Calculated properties

Mo3InSe3 (space group P63/m), Cr substitutional on Mo, substitution level 1/12; SevenNet-0 (machine-learned potential); substitution energy: 0.49 eV
GeSe2 (space group Fdd2); DFT-PBE; energy of formation: -0.26 eV per atom [experiment: GeSe2 (P21/c): formation enthalpy = -102 kJ/mol (by combustion calorimetry in fluorine)]
CdHgTe2 (space group R3m), neutral Te-on-Hg antisite, 28-atom cell, from the pure elements; PET-OMat-S (machine-learned potential); defect formation energy: 1.34 eV
LaCe2Ir9 (space group R3m); DFT-r2SCAN (remark: doubtful: the average over energy may be far from the value at the Fermi level itself, and can even change the other way); density of states within about 0.4 eV of the Fermi level: 1.177 states/eV per atom
1T-PtSe2; rev-vdW-DF2; energy of formation: -0.37 eV per atom
WVO4 (space group P21); vdW-DF2; density of states within about 0.4 eV of the Fermi level: 0.469 states/eV per atom
FeB-type TiSi; MS2; density of states within about 0.2 eV of the Fermi level: 0.253 states/eV per atom
TiO2 (space group P3121), N substitutional on O, substitution level 1/18; DFT-r2SCAN (remark: doubtful: it includes the strain energy of another functional's geometry); substitution energy: 5.40 eV
SrCaSbI (space group P4/mmm); PET-MAD-S 1.6+D3(BJ) (machine-learned potential) (remark: without LO-TO splitting); top optical phonon: 178 cm⁻¹
HfMoSi (space group Pnma), (010) facet, thickness t = 6.9 Å; DFT-PBE; work function: 3.54 eV
In2CTe (space group R3m); PET-OMat-S (machine-learned potential); shear modulus (Hill average): 16.82 GPa; Young's modulus (Hill average): 44.78 GPa; elastic constant C11: 96.86 GPa; elastic constant C12: 28.95 GPa; elastic constant C13: 19.35 GPa; elastic constant C33: 74.32 GPa
RuRhAgAl (space group F-43m); PW91; calculated band gap: 0.00 eV
marcasite FeTe2 (space group Pnnm), (010) facet, thickness t = 12.3 Å; PET-OMat-S (machine-learned potential); surface energy: 0.67 J/m²
LaRuSi (space group P4/nmm), neutral Si self-interstitial, supercell size: 24 atoms, reference: pure elements; DFT-PBE; defect formation energy: 1.44 eV
beta-TaNO (space group P21/c), (001) facet, thickness t = 5.1 Å; PBE0@PBE; ionization potential: 8.04 eV
PtNiGeSi (space group Pmm2), (110) facet, thickness t = 7.1 Å; DFT-PBE (remark: doubtful: it includes the strain energy of another functional's geometry); surface energy: 0.54 J/m²
Bi2Te3 (space group R-3m); DFT-HSE06; calculated smallest direct gap: 0.552 eV [experiment: smallest direct gap = 0.18 eV]
Nb2AsP (space group Imm2); DFT-r2SCAN (remark: doubtful); density of states within about 0.2 eV of the Fermi level: 0.162 states/eV per atom
Nb2N3 (space group P-3m1), (10-10) surface, 7.8 Å film; DFT (LDA); work function: 3.54 eV
RuIr, (110) thin film, film thickness ~8 Å, {100}-oriented with respect to the parent cubic axes, Ge in place of the outermost Ir; DFT-PBEsol; mean distance to the nearest neighbour: 2.654 Å; height between the outermost atoms: 5.669 Å; distance from a replaced site to the nearest atom of the rest of the film: 2.684 Å
CdHgS2, (11-20) film, about 8 Å thick, with Se for the outermost S; DFT-PBE; ionization potential: 5.63 eV
SnO2 (space group I4/m), (100) surface, 5.3 Å film; MACE-MPA-0 (machine-learned potential); surface energy: 0.82 J/m²
HgP4 (space group P21/c), (010) facet, thickness t = 10.4 Å; DFT-r2SCAN; mean distance to the nearest neighbour: 2.260 Å; distance between the film's outermost nuclei: 9.532 Å; shortest distance between two atoms: 2.137 Å
SrPbF4 (space group R-3m); SevenNet-0 (machine-learned potential); lowest optical phonon at the zone centre (negative if imaginary): 65.30 cm⁻¹